Computed values

HSE predicts that monoclinic As1 Ge1 La4 Te2 [P2/m] ((010) in-plane biaxial strain of -1%) has a calculated energy band gap of 0.00 eV.
WC predicts that cubic Ir7 Sn1 [Fm-3m] (remark: doubtful: the average over energy may be far from the value at the Fermi level itself, and can even change the other way) has an electronic density of states near the Fermi level (within about 0.2 eV) of 0.816 states/eV per atom.
r²SCAN+D3(BJ) predicts that hexagonal Sn1 Y1 Zn1 [P6_3/mmc] (+1% (0001) biaxial strain, out-of-plane dimension fixed) has a calculated energy band gap of 0.00 eV.
HSE predicts that LaCoGe [P4/nmm] (-2.25% biaxial strain in the (001) plane, other dimensions held) has an electronic density of states near the Fermi level (within about 0.2 eV) of 0.422 states/eV per atom, a spin polarization P close to the Fermi level of 2.25 % and a largest local magnetic moment (spin contribution) of 0.855 μ_B.
rev-vdW-DF2 predicts that monoclinic Hf2 Te6 V1 [C2/m] has a mean distance between the vanadium site and the 6 closest atoms of 2.768 Å.
GGA-PBEsol predicts that tetragonal C1 Fe2 Sn1 W1 [P4/mmm] ((001) in-plane biaxial strain of +1%) has a total magnetic moment per atom of 0.71 μ_B/atom.
GGA-PBEsol predicts that orthorhombic ordered AlP0.2As0.8 [Imm2] has an aggregate shear-wave velocity VS of 3.432 km s⁻¹ and an elastic Debye temperature θD of 403.4 K.
PET-OMat-S (machine-learned potential) predicts that monoclinic Au1 Sb3 Sn2 [Cc] has a Voigt–Reuss–Hill shear modulus of 12.84 GPa, a Young's modulus E in the Hill approximation of 34.79 GPa, a polycrystalline Poisson's ratio ν (Hill average) of 0.355, a longitudinal sound velocity vl (polycrystalline) of 3.016 km s⁻¹, an aggregate shear-wave velocity VS of 1.429 km s⁻¹ and an elastic Debye temperature θD of 146.1 K.
DFT-LDA predicts that rhombohedral As1 B1 Ga1 P1 [R3m] has an electron effective mass of 0.30 m0.
r²SCAN gives Ba2MgSe2F2 [P-4m2] a formation energy per atom of -2.90 eV per atom.
r²SCAN gives tetragonal ZrGeO4 (zirconium germanate) [P4/nbm] an electron effective mass of 1.20 m0.
MACE-MPA-0 (machine-learned potential) predicts that monoclinic Ni1 Y2 Zn1 [P2_1/m] has a bulk elastic modulus of 62 GPa.
LAK predicts that TiGeO4 [I-4m2] has a calculated Eg^dir of 3.235 eV.
GGA-PBEsol predicts that tetragonal Co2 Pt1 W1 [I-4m2] (NSP calculation) has an electronic density of states near the Fermi level (within about 0.4 eV) of 1.230 states/eV per atom and a total energy with respect to the ferromagnetically initialised solution of 23.34 meV per Co atom.
MACE-MPA-0 (machine-learned potential) gives hexagonal ordered Hf3Ga0.5Al0.5 [P-6m2] a Voigt–Reuss–Hill shear modulus of 41.60 GPa, a Young's modulus E in the Hill approximation of 111.2 GPa, a second-order elastic constant C11 of 171.8 GPa, a second-order elastic constant C12 of 114.9 GPa, a second-order elastic constant C13 of 71.17 GPa and a second-order elastic constant C33 of 168.9 GPa.
GGA-PBEsol predicts that monoclinic Ag2 Co2 O6 Te1 [C2/m] has a cell volume per atom of 13.5 Å³/atom.
PET-OMat-S (machine-learned potential) predicts that TaTi3C2Si2 [Pmm2] has a cell volume per atom of 13.9 Å³/atom.
SCAN gives cubic CsPbCl3 [Pm-3m] (-1% biaxial strain in the (001) plane) a directional harmonic mean hole mass ⟨1/mh*⟩⁻¹ of 0.191 m0, a strain energy of 1.853 meV per atom and a mean in-plane stress (negative in compression) of -0.724 GPa.
r²SCAN predicts that tetragonal Au1 Mg1 Rb1 Te2 [I-4m2] (remark: without LO-TO splitting) has an ω_max(Γ) of 252 cm^-1.
GGA-PBEsol predicts that tetragonal Mg1 O5 Sr4 [I4/m] has a directional harmonic mean hole mass ⟨1/mh*⟩⁻¹ of 0.865 m0, a Voigt–Reuss–Hill shear modulus of 61.39 GPa, a Young's modulus E in the Hill approximation of 152.3 GPa, a second-order elastic constant C11 of 186.3 GPa and a second-order elastic constant C12 of 59.99 GPa.
GGA-PBEsol gives rhombohedral C4 Ca3 Mg1 N8 [R-3m] a cell volume per atom of 13.3 Å³/atom.
HSE gives tetragonal Al1 Pt2 Ti1 [P4/mmm] an electronic density of states near the Fermi level (within about 0.2 eV) of 0.349 states/eV per atom, an average band velocity magnitude at EF of 5.460 10⁵ m/s, a Voigt–Reuss–Hill shear modulus of 88.47 GPa, a Young's modulus E in the Hill approximation of 233.1 GPa, a second-order elastic constant C11 of 325.8 GPa and a second-order elastic constant C12 of 127.6 GPa.
r²SCAN gives orthorhombic Cd5 Se5 Te1 Zn1 [Pmm2] a cell volume per atom of 28.8 Å³/atom.
As measured, ZrCo2Sn (Fm-3m) has a saturation moment per atom of 0.45 μB (polycrystal, SQUID magnetometry). GGA-PBEsol predicts that Heusler ZrCo2Sn has a total magnetic moment per atom of 0.50 μ_B/atom.
r²SCAN gives tetragonal Ga1 Na1 Te2 [P-4m2] a strong optical absorption onset E_onset at 10 μm⁻¹ of 2.625 eV, a reflectance at 589 nm of 22.59 %, a refractive index at 589 nm of 2.805, an extinction coefficient κ (λ = 589 nm) of 0.119, a refractive index at 193 nm of 1.752 and an extinction coefficient κ (λ = 193 nm) of 2.139.
DFT-LDA gives CaCu2O3 [Pmmn] an electronic density of states near the Fermi level (within about 0.4 eV) of 0.286 states/eV per atom.
GGA-PBEsol gives hexagonal In1 K2 O4 Sc1 [P-6m2] ((0001) in-plane biaxial strain of +1%) a cell volume per atom of 14.2 Å³/atom.
r²SCAN+D3(BJ) gives HP1-silicon disulfide an electron effective mass of 0.56 m0.
SCAN predicts that tetragonal Mg1 Pd1 Pt4 Sb1 [P4/mmm] (+1.5% (001) biaxial strain, out-of-plane dimension fixed) has an electronic density of states near the Fermi level (within about 0.2 eV) of 0.386 states/eV per atom.
r²SCAN gives cubic Ag1 F6 Rb2 Tl1 [Fm-3m] an a-axis lattice constant of 9.034 Å, a mass density of 5.380 g/cm³ and a mean NN distance of 2.398 Å.
HSE gives cubic Cd1 Cu4 Sc1 [F-43m] (remark: without LO-TO splitting) an ω_max(Γ) of 288 cm^-1.
r²SCAN predicts that B3Al4As6Sb [Imm2] has a cell volume per atom of 19.5 Å³/atom.